compound	symmetry	system	measured	theory	remark	result
NbMoCr3C2	Cm	-	-	DFT-HSE06	-	calculated energy band gap 0.00 eV
Sn3VS7Se	P3m1	-	-	PBEsol+DMFT	-	largest lasting magnetic moment of any d shell in the paramagnetic regime 1.258 μ_B; largest unscreened (instantaneous) d-shell local moment 2.017 μ_B; quasiparticle mass enhancement 1/Z 2.152
MoCs2Br5I	I4mm	-2.25% biaxial strain in the (001) plane	-	DFT-HSE06	doubtful: the cells may be in different spin or electronic states, so their differences needn't come from the stated change	highest spin moment of any atom 1.726 μ_B
CuNi2Ti3	P-3m1	-	-	DFT-r2SCAN	-	cell volume per atom 13.7 Å³/atom
AuSrO2	Cmmm	-	-	GAM	-	cell volume per atom 16.6 Å³/atom
inverse Heusler GaFeMn2	F-43m	-	-	DFT-r2SCAN	doubtful	E_f 0.04 eV atom⁻¹
TaPd4Au3	I4/mmm	-	-	DFT-r2SCAN	-	cell volume per atom 16.2 Å³/atom
CaMn2NbO6	P1	-	-	CHGNet 0.3.0 (machine-learned potential)	-	VRH shear modulus G 30.29 GPa; aggregate Young's modulus Y (VRH) 82.47 GPa; isotropic Poisson ratio (VRH) 0.361; polycrystalline P-wave velocity 5.558 km/s; polycrystalline shear wave velocity 2.590 km/s; Debye temperature from elastic wave velocities 374.5 K
MnGeBr4	C2/m	on the lattice of MnGeCl4	-	DFT-HSE06	-	magnetic moment per atom 0.83 Bohr magnetons per atom
TaZrSc2N4	P2/m	+2.25% uniaxial strain along [001]	-	SCAN	-	DOS within ~0.2 eV of EF 0.266 states/eV per atom
C14H14N4O6	P-1	+3% uniaxial strain along [100], other dimensions held	-	r2SCAN+D3(BJ)	-	strain energy 0.509 meV per atom; uniaxial tensile stress (negative in compression) 0.598 GPa
C42H24N16S2	P-1	-	-	rVV10	-	calculated energy band gap 0.00 eV
SnGa5La3O14	P321	-3% biaxial strain in the (0001) plane	-	DFT-HSE06	-	lattice strain Δd/d0 of the (0001) planes 2.255 %
La2Ni3MnSi4	P-4m2	-	-	DFT-PBEsol	-	elastic stiffness coefficient c13 87.77 GPa; elastic stiffness coefficient c33 176.2 GPa; elastic stiffness coefficient c44 91.64 GPa; highest spin moment of any atom 2.319 μ_B; isotropic Poisson ratio (VRH) 0.262; polycrystalline P-wave velocity 5.606 km/s
ReLiO4	I41cd	-	-	MACE-MPA-0+D3(BJ) (machine-learned potential)	-	VRH shear modulus G 7.74 GPa; aggregate Young's modulus Y (VRH) 21.40 GPa; elastic stiffness coefficient c11 44.31 GPa; elastic stiffness coefficient c12 15.35 GPa; elastic stiffness coefficient c13 29.90 GPa; elastic stiffness coefficient c33 36.68 GPa
Co4Ir2MoW	Amm2	+1% biaxial strain in the (001) plane	-	DFT-r2SCAN	-	DOS within ~0.2 eV of EF 0.506 states/eV per atom; spin polarisation of the electronic states near the Fermi level 11.28 %; highest spin moment of any atom 1.213 μ_B
Nb2FeSr3O9	P-3m1	-	-	DFT-PBEsol	-	E_f -2.75 eV atom⁻¹
α-PtTi	-	+2% biaxial strain in the (100) plane	unstrained PtTi (Pm-3m): volume 16.26 Å³/atom (diffraction)	MEAM (force field)	-	cell volume per atom 16.2 Å³/atom
Sr2LaTaO6	C2/m	-	-	DFT-r2SCAN	-	cell volume per atom 15.2 Å³/atom
GeSi13	Cm	-1.6% uniaxial strain along [010]	-	DFT-PBEsol	doubtful: the gap is so narrow that the bands may be inverted	conduction-band effective mass 0.26 m_e
FeScNa2O4	P2/m	-	-	DFT-r2SCAN	-	density ρ 3.944 g/cm^3; average nearest-neighbor distance 2.155 Å; cell parameter a 5.336 Å; unit cell dimension b 3.097 Å; lattice parameter c 5.660 Å; conventional-cell β 108.4 deg
Sn2ZrHf2Se10	P-3m1	-2% biaxial strain in the (0001) plane	-	vdW-DF-cx	-	calculated lowest direct bandgap 0.993 eV
cubic double perovskite NbAlSr2O6	-	-	-	HSE06+BSE	-	binding energy Eb of the lowest-energy direct exciton 0.749 eV; n_BSE(589 nm) 2.186
Pt9FeCr2	P4/mmm	-	-	BLYP	-	magnetic moment per atom 0.84 Bohr magnetons per atom